Calculated properties

## AlAs
DFT (LDA) results
arithmetic mean of the Voigt and Reuss shear moduli: 41.22 GPa
Young's modulus E in the Hill approximation: 104.7 GPa
elastic constant C11: 112.8 GPa
elastic constant C12: 57.13 GPa
elastic constant C44: 53.61 GPa
VRH Poisson's ratio: 0.270
experiment: shear modulus 44 GPa, Young's modulus 116 GPa, C11 119 GPa (zincblende, 298 K), C12 57.2 GPa (zinc blende, 300 K), C44 59 GPa, Poisson's ratio 0.27

## B1 PbTe
DFT-PBEsol results
arithmetic mean of the Voigt and Reuss shear moduli: 27.12 GPa
Young's modulus E in the Hill approximation: 67.75 GPa
elastic constant C11: 125.6 GPa
elastic constant C12: 4.72 GPa
elastic constant C44: 14.79 GPa
VRH Poisson's ratio: 0.249
experiment: shear modulus 22.6 GPa, Young's modulus 58 GPa, C11 108 GPa (303.2 K, measured by Houston et al.), C12 7.7 GPa (single crystal, 298 K, adiabatic), C44 13.43 GPa (rock salt, 300 K), Poisson's ratio 0.28 (300 K, from measured sound speeds, ultrasonic pulse-echo)

## Mg2Si (space group Fm-3m), -0.8% biaxial strain in the (001) plane
DFT-PBEsol results
arithmetic mean of the Voigt and Reuss shear moduli: 48.12 GPa
Young's modulus E in the Hill approximation: 113.8 GPa
strain-induced change in total energy: 1.239 meV/atom
average in-plane stress (tensile positive): -1.114 GPa
speed of sound (longitudinal, polycrystalline): 7.784 km/s
transverse acoustic velocity vT in polycrystalline form: 4.853 km/s
experiment: unstrained Mg2Si (Fm-3m): shear modulus 47.6 GPa (single crystal, isotropic average of measured single-crystal elastic constants), Young's modulus 117 GPa

## CaAlSiH (space group P3m1)
PET-OMAD-S (machine-learned potential) results
arithmetic mean of the Voigt and Reuss shear moduli: 38.34 GPa
Young's modulus E in the Hill approximation: 93.40 GPa
elastic constant C11: 143.2 GPa
elastic constant C12: 50.45 GPa
elastic constant C13: 28.42 GPa
elastic constant C33: 56.62 GPa

## NbAs (space group I4_1md, no. 109), at 2.5 GPa
PET-OMAD-S (machine-learned potential) results
arithmetic mean of the Voigt and Reuss shear moduli: 78.10 GPa
Young's modulus E in the Hill approximation: 202.6 GPa
elastic constant C11: 256.3 GPa
elastic constant C12: 158.4 GPa
elastic constant C13: 120.0 GPa
elastic constant C33: 207.5 GPa

## CsO3Br (space group R3m, no. 160)
DFT-PBEsol results
arithmetic mean of the Voigt and Reuss shear moduli: 10.59 GPa
Young's modulus E in the Hill approximation: 26.59 GPa
elastic constant C11: 38.58 GPa
elastic constant C12: 12.47 GPa
elastic constant C13: 9.86 GPa

## 3C-SiC (space group F-43m), +4.5% uniaxial strain along [111]
DFT-PBEsol results
arithmetic mean of the Voigt and Reuss shear moduli: 178.5 GPa
Young's modulus E in the Hill approximation: 407.4 GPa
strain-induced change in total energy: 32.38 meV/atom
tension-positive uniaxial stress: 21.91 GPa
VRH Poisson's ratio: 0.141
experiment: unstrained SiC (3C, F-43m): Young's modulus 440 GPa; unstrained SiC (β, F-43m): shear modulus 186 GPa, Poisson's ratio 0.17

## TaV3 (space group Fm-3m, no. 225)
PET-OMAD-S (machine-learned potential) results
arithmetic mean of the Voigt and Reuss shear moduli: 10.59 GPa
Young's modulus E in the Hill approximation: 31.10 GPa
ω_max(Γ) of the simulation cell: 257.0 cm^-1
mixing energy relative to V and Ta in the Im-3m structure: 40.10 meV/atom
VRH Poisson's ratio: 0.469

## rock-salt RbI (space group Fm-3m)
DFT-PBEsol results
arithmetic mean of the Voigt and Reuss shear moduli: 5.26 GPa
Young's modulus E in the Hill approximation: 13.62 GPa
elastic constant C11: 27.31 GPa
elastic constant C12: 2.91 GPa
elastic constant C44: 2.75 GPa
ω_max(Γ) of the simulation cell: 77.12 cm^-1
experiment: shear modulus 5.03 GPa (NaCl structure, polycrystal, 298 K, Voigt-Reuss-Hill average of single-crystal constants, from single-crystal elastic constants), Young's modulus 13.04 GPa (NaCl structure, polycrystal, 298 K, Voigt-Reuss-Hill average of single-crystal constants, from single-crystal elastic constants), C11 25.8 GPa (on a single crystal), C12 3.75 GPa (rock salt, single crystal), C44 2.9 GPa (rock-salt, single crystal, 300 K)

## InBP2 (space group P-4m2, no. 115)
PET-OMAD-S (machine-learned potential) results
arithmetic mean of the Voigt and Reuss shear moduli: 55.16 GPa
Young's modulus E in the Hill approximation: 139.9 GPa
elastic constant C11: 170.8 GPa
elastic constant C12: 56.06 GPa
elastic constant C13: 65.05 GPa
elastic constant C33: 192.3 GPa

## TiAl (space group I4_1/amd, no. 141)
PET-OMAD-S (machine-learned potential) results
arithmetic mean of the Voigt and Reuss shear moduli: 42.73 GPa
Young's modulus E in the Hill approximation: 112.9 GPa
elastic constant C11: 140.4 GPa
elastic constant C12: 130.2 GPa
elastic constant C13: 55.60 GPa
elastic constant C33: 183.0 GPa
experiment: TiAl (P4/mmm): shear modulus 58.5 GPa (single crystal, relaxed, resolved on {111}<11-2> slip system, from measured elastic constants), Young's modulus 176 GPa

## Be3HgTe4 (space group P-43m, no. 215)
PET-OMAD-S (machine-learned potential) results
arithmetic mean of the Voigt and Reuss shear moduli: 26.23 GPa
Young's modulus E in the Hill approximation: 67.82 GPa
ω_max(Γ) of the simulation cell: 465.9 cm^-1
mixing enthalpy with respect to F-43m HgTe and F-43m BeTe: 51.77 meV/atom
VRH Poisson's ratio: 0.292
speed of sound (longitudinal, polycrystalline): 3.819 km/s

## AlB3N4 (space group P-43m, no. 215), +3.38% shear strain between [110] and [001]
DFT-PBEsol results
arithmetic mean of the Voigt and Reuss shear moduli: 242.8 GPa
Young's modulus E in the Hill approximation: 579.2 GPa
strain-induced change in total energy: 7.340 meV/atom
σ_shear: 9.974 GPa
VRH Poisson's ratio: 0.193

## B1 BaS
DFT (LDA) results
arithmetic mean of the Voigt and Reuss shear moduli: 27.39 GPa
Young's modulus E in the Hill approximation: 69.70 GPa
elastic constant C11: 116.6 GPa
elastic constant C12: 18.23 GPa
elastic constant C44: 18.11 GPa
VRH Poisson's ratio: 0.272

## ZrRuNiSi2 (space group I-4m2, no. 119)
SevenNet-0 (machine-learned potential) results
arithmetic mean of the Voigt and Reuss shear moduli: 42.19 GPa
Young's modulus E in the Hill approximation: 117.0 GPa
elastic constant C11: 199.9 GPa
elastic constant C12: 136.3 GPa
elastic constant C13: 157.7 GPa
elastic constant C33: 274.3 GPa

## cubic PbF2
DFT-PBEsol results
arithmetic mean of the Voigt and Reuss shear moduli: 24.14 GPa
Young's modulus E in the Hill approximation: 65.58 GPa
elastic constant C11: 113.2 GPa
elastic constant C12: 59.44 GPa
elastic constant C44: 22.46 GPa
experiment: shear modulus 22.43 GPa (fluorite, single crystal, 298 K, Hill average of single-crystal constants, resonance), Young's modulus 60.6 GPa (β), C11 88.8 GPa (fluorite, single crystal), C12 47.2 GPa (cubic, single crystal, 300 K), C44 24.54 GPa (fluorite, single crystal)